{"compound": "Al3 As3 In2 P2", "space_group": "No. 160", "method": "PBEsol", "CBM effective mass [m₀]": 0.09}
{"compound": "ordered ZnS0.5Se0.5", "space_group": "No. 156", "system": "-3.6% biaxial (0001) strain at constant perpendicular cell length", "method": "HSE06@PBE", "calculated energy gap [eV]": 2.80}
{"compound": "ordered ZnSe0.5Te0.5", "space_group": "No. 156", "system": "-3.6% strain along [0001], no Poisson relaxation", "method": "PBE+D3(BJ)", "harmonic mean of the directional hole effective masses [m₀]": 0.284}
{"compound": "O1 Sc2 Se1 Te1", "space_group": "No. 8", "method": "PBEsol", "remark": "doubtful: the cells may differ in a second way, such as a distortion that only some of them made, so their differences needn't come from the stated change", "ΔEf [eV atom⁻¹]": -2.02}
{"compound": "Mo2 S7 Se1 W2", "space_group": "No. 156", "system": "at 1 GPa", "method": "r²SCAN+D3(BJ)", "a-axis lattice constant [Å]": 3.176, "length of lattice vector c [Å]": 24.53, "crystal density [g/cm³]": 6.687, "mean nearest-neighbor separation [Å]": 2.411, "shortest S nearest-neighbour distance [Å]": 2.398, "maximum first-shell bond length around sulfur [Å]": 2.405}
{"compound": "HfTi3C2N2", "space_group": "Pmm2", "system": "+1.5% uniaxial strain along [010]", "method": "PET-OMAD-S (machine-learned potential)", "volume per atom [Å3/atom]": 10.3}
{"compound": "Ag6 Mn2 O7", "space_group": "No. 13", "method": "PBE+U", "a-axis lattice constant [Å]": 8.188, "b [Å]": 5.573, "length of lattice vector c [Å]": 10.78, "β angle of the conventional unit cell [degrees]": 113.8}
{"compound": "O8 Sn1 Ti3", "space_group": "No. 12", "method": "SevenNet-l3i5 (machine-learned potential)", "volume per atom [Å3/atom]": 11.2}
{"compound": "cubic perovskite PbHfO3", "method": "rSCAN", "calculated direct gap Eg,dir [eV]": 2.914, "experiment": "PbHfO3 (perovskite, Pbam): band gap 3.4 eV (optical measurement)"}
{"compound": "As1 In6 P5", "space_group": "No. 21", "system": "(001) plane strained biaxially by +1.2%", "method": "GFN1-xTB (tight binding)", "strain energy per atom [meV per atom]": 1.723, "half-trace of the in-plane stress tensor (compression negative) [GPa]": 0.852}
{"compound": "Ru4Pt2NiAl7", "space_group": "P4mm", "system": "at 4 GPa", "method": "r2SCAN", "calculated energy gap [eV]": 0.00}
{"compound": "C1 N1 Ti2", "space_group": "No. 123", "system": "at 8 GPa", "method": "GFN1-xTB (tight binding)", "remark": "without LO-TO splitting", "highest Γ-point phonon frequency [1/cm]": 537}
{"compound": "Co1 La5 Sb3", "space_group": "No. 193", "method": "PBE", "net magnetic moment μ [μB/atom]": 0.00}
{"compound": "As1 N1 Pb1 V1", "space_group": "No. 156", "method": "r²SCAN+rVV10", "density of states N(E) averaged over approximately EF ± 0.2 eV [states/eV per atom]": 0.409, "⟨vF⟩ [10⁵ m/s]": 6.629, "spin polarisation near the Fermi level [%]": 24.54, "highest spin magnetic moment among all atomic sites [μ_B]": 1.377}
{"compound": "NaIO2F2", "space_group": "Cmcm", "system": "+2.4% biaxial strain in the (010) plane, other dimensions held", "method": "PBEsol", "strain energy per atom [meV per atom]": 3.630, "half-trace of the in-plane stress tensor (compression negative) [GPa]": 1.879}
{"compound": "WSiC2", "space_group": "Cm", "system": "-0.5% uniaxial strain along [100]", "method": "r2SCAN", "volume per atom [Å3/atom]": 11.6}
{"compound": "GeSi2N4", "space_group": "R3m", "system": "+2.4% uniaxial strain along [1-100]", "method": "AM05", "calculated direct gap Eg,dir [eV]": 2.377}
{"compound": "Hf2Si2PI", "space_group": "P4mm", "method": "revPBE", "volume per atom [Å3/atom]": 20.9}
{"compound": "O4 Ti1 W1", "space_group": "No. 119", "method": "rSCAN", "volume per atom [Å3/atom]": 10.9}
{"compound": "Cl2 Fe1 Ni1 P2", "space_group": "No. 6", "system": "at 6 GPa", "method": "r2SCAN", "remark": "doubtful: two programs disagree under PBEsol", "a-axis lattice constant [Å]": 5.217}
{"compound": "In", "space_group": "No. 141", "method": "PBEsol", "density of states N(E) averaged over approximately EF ± 0.2 eV [states/eV per atom]": 0.533, "⟨vF⟩ [10⁵ m/s]": 13.12}
{"compound": "KNaF2", "space_group": "R-3m", "method": "SevenNet-0+D3(BJ) (machine-learned potential)", "ΔEf [eV atom⁻¹]": -2.77}
{"compound": "Na2CdGe", "space_group": "F-43m", "method": "PBE", "remark": "without LO-TO splitting", "highest Γ-point phonon frequency [1/cm]": 184}
{"compound": "hexagonal Gd2O3", "method": "PBEsol", "volume per atom [Å3/atom]": 13.9, "experiment": "Gd2O3 (Ia-3): volume 15.70 Å³/atom (diffraction)"}
{"compound": "AuInSn", "space_group": "Cm", "system": "+2% biaxial strain in the (001) plane", "method": "LDA", "maximum first-shell bond length around gold [Å]": 2.905, "strain perpendicular to the (001) plane [%]": -2.328}
{"compound": "ordered In0.75Ga0.25P", "space_group": "No. 215", "system": "using the In3GaAs4 cell parameters", "method": "LDA", "mean nearest-neighbor separation [Å]": 2.516, "average distance from the P site to its 4 nearest neighbors [Å]": 2.570}
{"compound": "BiF3", "space_group": "P63/mmc", "method": "PBEsol", "relative energy vs. the Pnma polymorph [meV per atom]": 41.95}
{"compound": "ZrS2", "system": "sheet, +2% biaxial strain in its plane", "method": "LDA", "EA [eV]": 5.48}
{"compound": "ZrTiCl8", "space_group": "P2", "system": "+1.5% biaxial strain in the (001) plane", "method": "r2SCAN", "remark": "doubtful", "harmonic mean of the directional hole effective masses [m₀]": 1.961}
{"compound": "O7 Sc3 Ta1", "space_group": "No. 20", "system": "(010) plane strained biaxially by -0.8%", "method": "PBEsol", "harmonic mean of the directional hole effective masses [m₀]": 1.814, "strain energy per atom [meV per atom]": 1.786, "half-trace of the in-plane stress tensor (compression negative) [GPa]": -2.746}
{"compound": "Fe1 Mo4 S8", "space_group": "No. 216", "method": "PET-OMat-S (machine-learned potential)", "Voigt–Reuss–Hill shear modulus [GPa]": 25.13, "Young's modulus E in the Hill approximation [GPa]": 68.83, "elastic stiffness constant C11 [GPa]": 111.4, "elastic stiffness constant C12 [GPa]": 75.82, "elastic stiffness constant C44 [GPa]": 31.66, "Poisson's ratio (Voigt–Reuss–Hill average)": 0.369}
{"compound": "LiNO3", "space_group": "R-3c", "system": "+1.5% uniaxial strain along [11-20]", "method": "PBEsol", "⟨ε⊥⟩ [%]": -0.323}